M'-type YTaO₄ by SevenNet-l3i5+D3(BJ) (machine-learned potential) -> average volume per atom 12 A^3/atom [lab value: volume = 12.25 Å³/atom (diffraction)]
rhombohedral InAlO₃ (indium aluminum oxide) (R3c), biaxially strained by -1% in the (0001) plane by LDA -> strain energy per atom 3.019 meV atom⁻¹, mean in-plane stress σ∥ (positive = tensile) -4.977 GPa
Cd2SeTe (P-4m2) by revTPSS (remark: doubtful: it includes the strain energy of another functional's geometry) -> E − E(R3m ordering) -3.642 meV atom⁻¹
RuIrGeSi (Pmn21) by PBEsol -> enthalpy of formation -0.5 eV per atom
27R-SiC, biaxially strained by +3% in the (0001) plane by Tersoff (force field) -> strain energy per atom 30.69 meV atom⁻¹, mean in-plane stress σ∥ (positive = tensile) 15.87 GPa
trigonal ordered W₀.₂₅Mo₀.₇₅N (P3m1), 6% unlike-species pairs, P3m1 ordering by PBEsol -> DOS near EF (about ±0.4 eV) 0.383 states/eV per atom
DyBi2O4Cl (P4/mmm) by SevenNet-l3i5 (machine-learned potential) -> enthalpy of formation -2.1 eV per atom
orthorhombic In₄PAs₂Sb (Amm2) by vdW-DF-cx (remark: doubtful: it includes the strain energy of another functional's geometry) -> enthalpy of formation -0.1 eV per atom